- AuPbBi intermetallic (P3m1), +1% biaxial strain in the (0001) plane: r²SCAN density of states within about 0.2 eV of the Fermi level 0.394 states/eV per atom, mean Fermi velocity 8.516 10⁵ m/s, energy relative to the unstrained cell 0.442 meV/atom, mean in-plane stress, positive in tension 0.225 GPa
- B2NP (P3m1): LDA density of states within about 0.4 eV of the Fermi level 0.179 states/eV per atom
- HfTaSiGe (P21/m): PBEsol+SOC density of states within about 0.2 eV of the Fermi level 0.430 states/eV per atom
- ordered Zr0.5Hf0.5SeTe (P2/m): rVV10 volume 29 Å³/atom
- ScNi4Li intermetallic (F-43m): SevenNet-l3i5 (machine-learned potential) bulk modulus 141 GPa
- CdZn4O5 (I4/mmm), -2% biaxial strain in the (001) plane: PBEsol energy relative to the unstrained cell 6.346 meV/atom, mean in-plane stress, positive in tension -4.983 GPa
- U3Si (I4/mcm), +3.6% biaxial strain in the (100) plane: PET-MAD-S 1.6 (machine-learned potential) volume 20 Å³/atom; vs experimental value: unstrained U3Si (I4/mcm): volume = 19.77 Å³/atom (diffraction)
- HfRhPb (Pnma), +0.75% uniaxial strain along [100]: HSE06 theoretical band gap 0.0 eV
- AsOF (Cc), at 8 GPa: HSE06+BSE binding energy of the lowest direct exciton 0.585 eV, energy of the lowest bright exciton 4.706 eV, refractive index at 589 nm with excitons 2.118
- O1-NiO2, +3.38% shear strain between [11-20] and [1-100]: TM (remark: doubtful) hole mass (harmonic mean over directions) 3.320 m_e
- AgCu2Sn4 intermetallic (C2/m): HISS density of states within about 0.2 eV of the Fermi level 0.313 states/eV per atom
- strontium lead sulfide (Sr4PbS5) (I4/mmm): PBEsol formation energy -1.9 eV/atom